Crystal & Symmetry & System & measured & Functional & Remark & Result \\
\hline
Ru-Cu compound Ru3Cu8 & #12 & - & - & optPBE-vdW & - & N(E) within ~0.4 eV of EF 0.988 states/eV per atom \\
Nb2WMo3 & Cmmm & neutral W vacancy, 36-atom cell, from the pure elements & - & r2SCAN meta-GGA & - & energy of formation 4.6 eV \\
Mo3ReS6Te2 & #25 & neutral sulfur vacancy (site 3 of 3), 24-atom cell, from the pure elements & - & HSE06+D3(BJ) & doubtful: it includes the strain energy of another functional's geometry & energy of formation 4.0 eV \\
VPt3 & Pm-3m & Rh substituting for Pt, 1 in 24 & - & DFT (PBEsol) & - & N(E) within ~0.4 eV of EF 1.016 states/eV per atom; near-EF spin polarization 64.56 %; total magnetization of the cell 9.366 μB; largest local spin magnetic moment μ_spin 1.422 μB \\
copper aluminum fluoride (CuAlF6) & #148 & (11-20) facet, 4.8 Å film & - & r2SCAN meta-GGA & - & largest local spin magnetic moment μ_spin 0.083 μB \\
FLaO3Se & #11 & - & - & SevenNet-l3i5+D3(BJ) (machine-learned potential) & - & lowest optical phonon frequency at Γ (imaginary shown as negative) 32.93 1/cm \\
Pt2NiCu3 & C2/m & (110) surface, 10.1 Å film & - & r2SCAN meta-GGA & - & surface energy 2.2 J m-2 \\
silver tantalum sulfide (AgTaS3) & #63 & - & a = 3.376, b = 14.061, c = 7.749 Å (diffraction, on the paper's own axes); AgTaS3 (phase not stated): density 6.82 g/cm³ (orthorhombic, layered) & r2SCAN meta-GGA & - & length of lattice vector a 3.388 Å; b lattice parameter 14.13 Å; cell length c 7.780 Å; ρ_calc 6.865 g cm⁻³; mean distance to the closest neighbouring atom 2.492 Å; average distance from Ag to its 2 nearest neighbors 2.433 Å \\
PdIn & Pm-3m & Ca substituting for Pd, 1 in 16 & - & TM & doubtful: it includes the strain energy of another functional's geometry & ΔE_sub 1.5 eV \\
ordered K0.5Rb0.5PtF6 & #166 & - & - & PET-MAD-S 1.6 (machine-learned potential) & - & single-crystal elastic constant C44 5.15 GPa; highest Γ-point phonon frequency of the simulation cell 626.3 1/cm; RbPtF6–KPtF6 mixing energy (R-3m endmembers as reference) 0.866 meV atom⁻¹; Poisson's ratio from the Hill-averaged bulk and shear moduli 0.314; polycrystalline longitudinal elastic wave velocity vl 2.626 km s⁻¹; transverse acoustic velocity vT in polycrystalline form 1.367 km s⁻¹ \\
CaMgRu2O6 & P312 & - & - & DFT-LDA & not the ground state; doubtful & average volume per atom 12 Å^3/atom \\
Zr-Ta-Nb compound ZrTa2Nb3 & #123 & - & - & PET-OMAD-S (machine-learned potential) & - & single-crystal elastic constant C44 14.31 GPa; Poisson's ratio from the Hill-averaged bulk and shear moduli 0.438; polycrystalline longitudinal elastic wave velocity vl 3.769 km s⁻¹; transverse acoustic velocity vT in polycrystalline form 1.255 km s⁻¹; Debye temperature from elastic constants 161.5 K \\
NaLi2InF6 & R3 & neutral Li-on-Na antisite, 40-atom cell, from the pure elements & - & DFT (PBEsol) & - & energy of formation -0.1 eV \\
Ta-Ir compound TaIr & #51 & - & - & r2SCAN meta-GGA & - & N(E) within ~0.4 eV of EF 0.723 states/eV per atom \\
lanthanum iridium germanide (LaIrGe) & #194 & neutral germanium vacancy, 24-atom cell, from the pure elements & - & MACE-MPA-0 (machine-learned potential) & - & energy of formation 2.4 eV \\
potassium strontium zinc sulfide (K2SrZn2S4) & #12 & - & - & PET-OMat-S (machine-learned potential) & - & shear modulus (VRH average) 13.19 GPa; E_Hill 33.32 GPa; Poisson's ratio from the Hill-averaged bulk and shear moduli 0.263; polycrystalline longitudinal elastic wave velocity vl 3.713 km s⁻¹; transverse acoustic velocity vT in polycrystalline form 2.106 km s⁻¹; Debye temperature from elastic constants 234.3 K \\